Computed values

At the r²SCAN+rVV10 level, intermetallic CoNiFe$_6$ (space group Cmmm, no. 65) (+2.25% [010]/[100] shear strain) shows a theoretical band gap of 0.0 eV.

According to B1WC, cesium rubidium palladium hydride (CsRbPdH$_4$) (space group I-4m2, no. 119) has a theoretical band gap of 3.8 eV.

At the WC level, PbHg$_2$SeTe$_2$ (space group Cm, no. 8) shows a theoretical band gap of 0.7 eV.

At the HSE06 level, cubic double perovskite barium ferromolybdate (-2.4% isotropic strain within the (110) plane) (remark: doubtful) shows a theoretical band gap of 0.0 eV.

At the TASK level, NaSnPO$_5$ (space group C2/c, no. 15) shows a theoretical band gap of 5.1 eV.

At the DD-RSH-CAM level, PbInAsSe (space group R3m, no. 160) shows a theoretical band gap of 0.8 eV.

According to LAK, HgAg4As2 (space group R-3m) has a theoretical band gap of 0.0 eV.

At the HSEsol level, magnesium mercury tin selenide (Mg$_2$HgSnSe$_4$) (space group Pmm2, no. 25) shows a theoretical band gap of 0.0 eV.

According to r²SCAN+D3(BJ), titanium tin tantalum sulfide (TiSnTaS$_6$) (space group P3m1, no. 156) (+1% strain along the [11-20] axis, no transverse cell relaxation) has a theoretical band gap of 0.0 eV.

At the r²SCAN+rVV10 level, La$_3$O$_4$At (space group P4/mmm, no. 123) shows a theoretical band gap of 3.3 eV.

At the r²SCAN level, lithium vanadium ruthenium silicide (LiVRuSi) (space group F-43m, no. 216) (fixed LiTaRuSi cell) shows a theoretical band gap of 0.4 eV.

According to HSE06, Mo3Cr2C2N3 (space group I4mm) (remark: doubtful) has a theoretical band gap of 0.0 eV.

According to r²SCAN, PuNTe (space group P4/nmm, no. 129) (+1% isotropic strain within the (001) plane) has a theoretical band gap of 0.0 eV.

According to HSE06, Ga2PAs (space group Cm) (+2% biaxial strain in the (010) plane) has a theoretical band gap of 1.6 eV. When unstrained Ga2PAs (alloy, F-43m) is measured, the band gap is 2.0 eV (300 K).

According to DD-RSH-CAM, orthorhombic perovskite barium titanium oxide has a theoretical band gap of 4.9 eV. In the lab, BaTiO3 (P4mm) shows a band gap of 3.1 eV (undoped, approximate).

According to HSE06, hafnium zirconium vanadium germanide (HfZrV$_6$Ge$_4$) (space group Amm2, no. 38) (+2.4% isotropic strain within the (001) plane) has a theoretical band gap of 0.0 eV.